formula, symmetry, functional, calculated band gap [eV], experiment
ordered In0.75Ga0.25P, Cm, r2SCAN+D3(BJ)+SOC, 1.2, "In0.75Ga0.25P (P63mc): band gap 1.6 eV (nanostructure, 10 K, photoluminescence assigned to band-to-band emission)"